First-principles data

compound, symmetry, experiment, theory, theoretical E_g [eV]
BaGeLa2S2, #164, -, r²SCAN+rVV10, 0.00
ZnIn16Al14SiP32, P1, -, hybrid DFT (HSE06), 2.24
CsSc2Zr5N8, P-6m2, -, r²SCAN+rVV10, 0.00
NaLi3Mo6Se8, R-3, -, hybrid DFT (HSE06), 2.04
AlAs2CsSe5, #1, -, hybrid DFT (HSE06), 2.24
CaO5Ti2, #59, -, hybrid DFT (HSE06), 4.83
Ga2Lu2OS6Sr, #149, -, hybrid DFT (HSE06), 3.00
BiSc3Si3Zr, #63, -, r²SCAN+rVV10, 0.00
BeIn2S4Si, #2, -, DFT (r2SCAN), 0.84
Si2Te3I2, P-4, -, DD-r²SCANH with spin-orbit coupling, 2.43
Au2O4Sr, #88, -, hybrid DFT (HSE06), 3.25
GaO3Sc, #12, -, hybrid DFT (HSE06), 5.31
BNaO4Si, #29, -, hybrid DFT (HSE06), 7.53
AuNa, #198, -, hybrid DFT (HSE06), 0.00
As2Pt, #61, As2Pt (Pa-3): band gap = 0.8 eV (thermal gap), r²SCAN+rVV10, 0.23
CaFS, #64, -, hybrid DFT (HSE06), 2.42
orthorhombic LaGaO3, Pnma, band gap = 4.4 eV, DFT (r2SCAN), 4.32
O6Ra4Ti, #38, -, DFT (r2SCAN), 2.39
Ba2P3Ta, #63, -, DFT (r2SCAN), 0.08
PbVO4, I41/a, -, r²SCAN+U, 0.00
Bi4Br9Ca12K3Se3, #155, -, hybrid DFT (HSE06), 1.80
BH4In, #216, -, r²SCAN+rVV10, 3.21
CsOs16Sb2Si14, #139, -, DFT (r2SCAN), 0.00
Hf5O13Sc2, #1, -, hybrid DFT (HSE06), 6.07